Benchmark for C10H8AgClN2 (C2/c)

Volume: calculated: r2SCAN+rVV10 10.14 Å³/atom | experiment: 10.40 Å³/atom (298 K, diffraction)